Within PBEsol, Ti2PdPtZn2In2 in P-4m2 is found to have a lowest ω_opt(Γ) (< 0 if imaginary) of -36.39 cm^-1. Within PET-OMat-S (machine-learned potential), HfZrIn in P4/nmm (-2.4% isotropic strain within the (110) plane) is found to have an elastic strain energy of 18.95 meV/atom and an average in-plane normal stress (+ tensile, − compressive) of -5.669 GPa. Within HLE16, SnGe3O6 in R3 is found to have an orientationally averaged electronic relative permittivity εr,∞ of 3.690, a direction-averaged n(0) of 1.921 and a linear birefringence (e-ray index minus o-ray index) of -0.149. ZnHf4InC2 in P-6m2 was studied in r2SCAN+D3(BJ)-ATM, where its E_f equals -0.74 eV atom⁻¹. Within HSE06, CSi5 in C2/m is found to have an E_f of 0.17 eV atom⁻¹. Within HSE06, CdHgZnS3 in P3m1 is found to have a calculated minimum vertical band gap of 1.547 eV. Measurements on unstrained K (Im-3m) find a resistivity of 6.15 μΩ cm (273 K), a resistivity of 6.8 μΩ cm (293 K) and an electron–phonon coupling constant of 0.13 (recommended thermodynamic lambda). bcc potassium (+1% isotropic strain within the (001) plane) was studied in PBEsol, where its phonon resistivity ρph perpendicular to c at T = 300 K equals 6.156 μΩ-cm, its phonon resistivity ρph parallel to c at T = 300 K equals 6.247 μΩ-cm, its electron-phonon coupling constant λ equals 0.136 and its electron mean free path λ (300 K) equals 35.69 nm. quicklime (+1.5% [110] uniaxial strain) was studied in LDA, where its elastic strain energy equals 1.794 meV/atom and its uniaxial stress (tension positive) equals 3.066 GPa. PtPbS2Se in C2/m was studied in HSE06 (remark: doubtful), where its calculated minimum vertical band gap equals 0.674 eV. Within r2SCANh+SOC, CsSnFBr2 in P2_1/m is found to have a calculated energy band gap of 3.67 eV. Al7PSb6 in I-4m2 was studied in r2SCAN, where its cell length a equals 4.300 Å, its c equals 42.45 Å, its crystallographic density Dx equals 4.022 g cm⁻³ and its average nearest-neighbor distance ⟨dNN⟩ equals 2.619 Å. Within r2SCAN, La2RuGaSb in P4/mmm is found to have an average DOS within approximately ±0.2 eV of the Fermi level of 0.376 states/eV per atom. Sr6AsN in C2/m (-2% [100] uniaxial strain) was studied in r2SCAN, where its maximum first-shell bond length around nitrogen equals 2.684 Å and its average Poisson strain equals 0.866 %. In the lab, MnCN2 (R-3m) shows a band gap of 3.4 eV (powder, 295 K, N K-edge X-ray emission and absorption). Within HSE06, manganese carbodiimide in P-6m2 is found to have a calculated energy band gap of 2.66 eV. TaZrC2 in Pmmn (lattice fixed to that of TaNbC2) was studied in HSE06, where its average DOS within approximately ±0.2 eV of the Fermi level equals 0.210 states/eV per atom. Within HSE06, LuO2 in P-1 (lattice fixed to that of LaO2) is found to have a calculated energy band gap of 0.00 eV. Within r2SCAN, BAl3AsSb3 in R3m (remark: doubtful: the gap is so narrow that the bands may be crossed or inverted) is found to have a calculated energy band gap of 0.05 eV. BaPt2Cu4 in I4/mmm was studied in HSE06, where its bulk modulus B equals 108 GPa. HfTaAg in P4/nmm was studied in HSE06, where its E_f equals -0.04 eV atom⁻¹. MgTeO4 in I-4 was studied in HISS, where its lowest ω_opt(Γ) (< 0 if imaginary) equals 78.62 cm^-1. Y2SbTe in R-3m was studied in PBEsol, where its room-temperature resistivity equals 20.9 μΩ-cm. Within PBEsol, RbNaPH in P3m1 (remark: without LO-TO splitting) is found to have a maximum zone-center phonon frequency (no LO-TO splitting) of 2133 cm^-1. Within HSE06, Co4ZrTaSi4 in Cmmm is found to have a cell volume per atom of 12.7 Å3/atom. Within PBEsol, NaBaLaCl6 in P3 is found to have a lowest ω_opt(Γ) (< 0 if imaginary) of 64.55 cm^-1, an orientationally averaged electronic relative permittivity εr,∞ of 3.522, a direction-averaged n(0) of 1.877 and a linear birefringence (e-ray index minus o-ray index) of 0.045.